Simulation summary

Q: What does r²SCAN give for copper chromium oxide (CuCrO$_{2}$) (space group C2/m) (+0.8% uniaxial strain along [001])?
A: The effective mass of electrons is 0.87 mₑ.

Task: estimate the GGA-PBEsol result for Zr$_{4}$O$_{7}$Te (space group Pmm2).
Answer: volume per atom 14 A^3/atom

Q: What does LDA give for CdSnO3 (space group Cm)?
A: The heat of formation is -1.5 eV per atom.

Task: estimate the rVV10 result for AlB$_{3}$N$_{4}$ (space group P$\bar{6}$m2).
Answer: volume per atom 11 A^3/atom

Q: What does optB88-vdW give for NbSiC$_{2}$ (space group P6$_{3}$mc) (at 10 GPa)?
A: The calculated band gap is 0.0 eV.

Task: estimate the GLLB-SC result for ZrSiC$_{2}$ (space group R3m).
Answer: effective mass of electrons 0.58 mₑ

Q: What does SevenNet-l3i5 (machine-learned potential) give for intermetallic Mo$_{3}$Ni$_{2}$Al$_{4}$ (space group C222)?
A: The volume per atom is 14 A^3/atom.

Task: estimate the HSE06@PBE result for Ge$_{2}$Bi$_{2}$Te$_{5}$ (space group Cm) (remark: doubtful: the k-points may have missed a band edge, or a crossing of bands).
Answer: calculated band gap 0.5 eV

Task: estimate the GGA-PBEsol result for MnFe3 (space group Pm-3m) (+1.5% biaxial strain in the (001) plane) (remark: doubtful).
Answer: density of states N(E) averaged over approximately E$_{F}$ ± 0.2 eV 1.602 states/eV per atom, avg. Fermi velocity v$_{F}$ 2.799 10⁵ m/s, strain-induced change in total energy 5.190 meV/atom and average of the two in-plane principal stresses (tension taken as positive) 5.786 GPa

Q: What does GGA-PBE give for Cd$_{2}$SSe (space group P$\bar{4}$m2)?
A: The C$_{33}$ is 61.53 GPa, the C$_{44}$ is 22.93 GPa, the Poisson's ratio (Voigt–Reuss–Hill average) is 0.353, the polycrystalline longitudinal elastic wave velocity v$_{l}$ is 3.760 km/s, the polycrystalline shear wave velocity is 1.790 km/s and the Debye temperature (elastic) is 197.6 K.

When NaSb (P21/c) is measured, a = 6.8, b = 6.34, c = 12.48 Å (experimental cell quoted from Crystal Structures 1, on the paper's own axes). When unstrained NaSb (P21/c) is measured, the density is 4.03 g/cm³ (X-ray).
Task: estimate the GGA-PBE result for NaSb (space group P21/c) (+3% uniaxial strain along [100]).
Answer: a 7.001 angstrom, unit-cell parameter b 6.364 angstrom, lattice parameter c 12.59 angstrom, density 3.917 g cm⁻³, nearest-neighbor distance averaged over all atoms 3.079 angstrom and shortest Sb nearest-neighbour distance 2.894 angstrom

Q: What does PET-OMAD-S+D3(BJ) (machine-learned potential) give for gamma-InSe (space group R3m)?
A: The volume per atom is 27 A^3/atom.

Task: estimate the LDA result for a 2D form of Ge$_{4}$P$_{2}$BrCl (remark: doubtful).
Answer: direction-averaged hole mass m$_{h}$ (harmonic mean) 0.724 mₑ

Task: estimate the GGA-PBEsol result for cesium lead bromide (CsPbBr$_{3}$) (space group Amm2).
Answer: maximum first-shell bond length around bromine 2.977 angstrom

Q: What does PET-OMat-S+D3(BJ) (machine-learned potential) give for In$_{4}$Se$_{3}$S (space group R3m)?
A: The heat of formation is -0.5 eV per atom.

Q: What does GW (G0W0 from PBE) give for SnGeSe$_{2}$ (space group Pmn2$_{1}$)?
A: The calculated direct band gap is 1.093 eV.

Task: estimate the LDA result for cubic SrVO$_{3}$.
Answer: density of states N(E) averaged over approximately E$_{F}$ ± 0.2 eV 0.337 states/eV per atom

Task: estimate the r2SCAN+rVV10 result for GeSi$_{3}$O$_{8}$ (space group C2).
Answer: direction-averaged hole mass m$_{h}$ (harmonic mean) 2.422 mₑ

Q: What does GGA-PBEsol give for SiGe$_{7}$ (space group P3m1)?
A: The lowest optical-branch frequency at the BZ center (negative for an imaginary mode) is 49.10 cm^-1.

Q: What does PBE+D3 give for B1 SrS (at 3 GPa)?
A: The effective mass of electrons is 0.43 mₑ.

Task: estimate the PET-OMat-S (machine-learned potential) result for Hf$_{5}$CN$_{4}$ (space group I4/m).
Answer: lowest optical-branch frequency at the BZ center (negative for an imaginary mode) 118.9 cm^-1

As measured, Al0.25Ga0.75N (alloy) has an optical gap of 4.2 eV (film, nanostructure, 10 K, approximate absorption edge, waveguide layer in GaN quantum dot heterostructure, photoluminescence excitation).
Task: estimate the HSE06@PBE result for gallium aluminum nitride (Ga$_{3}$AlN$_{4}$) (space group P$\bar{4}$3m) (+1% uniaxial strain along [111], other dimensions held).
Answer: calculated band gap 3.5 eV

Q: What does HSE06@PBE give for GaAlN2 (space group P3m1) (-0.75% uniaxial strain along [11-20])?
A: The calculated band gap is 4.4 eV.

Experimentally, Se (P21/c) has a volume of 29.25 Å³/atom (150 K, diffraction).
Q: What does GGA-PBE give for Se (space group C2/m)?
A: The volume per atom is 23 A^3/atom.

Q: What does GGA-PBE give for cadmium zinc telluride (Cd$_{5}$ZnTe$_{6}$) (space group C2/m)?
A: The heat of formation is -0.3 eV per atom.

Task: estimate the GGA-PBEsol result for SnSi$_{3}$C$_{4}$ (space group P$\bar{4}$3m) (remark: without LO-TO splitting).
Answer: highest-frequency Γ mode without LO–TO splitting 764 cm^-1

Q: What does GGA-PBE give for IrPt (space group C2/m) (at 4 GPa)?
A: The maximum first-shell bond length around platinum is 2.797 angstrom and the volume change is -1.307 %.

Q: What does GGA-PBEsol give for Ba3Sr3Pb2S2 (space group P-4m2)?
A: The volume per atom is 39 A^3/atom.

Experimentally, Fe (Fm-3m) has a volume of 11.58 Å³/atom (diffraction).
Q: What does r²SCAN give for fcc Fe (space group Fm$\bar{3}$m) (remark: not the ground state; doubtful)?
A: The volume per atom is 12 A^3/atom.

Task: estimate the PBE0@PBE result for NaBiF₆ (sodium hexafluorobismuthate) (space group R3̄, no. 148).
Answer: calculated band gap 6.0 eV

Q: What does GGA-PBEsol give for gallium aluminum oxide (Ga$_{3}$AlO$_{6}$) (space group Cm)?
A: The heat of formation is -2.2 eV per atom.

Q: What does rev-vdW-DF2 give for vanadium lead sulfide (VPbS$_{2}$) (space group P6$_{3}$/mmc) (-3% biaxial strain in the (11-20) plane, other dimensions held)?
A: The calculated band gap is 0.0 eV.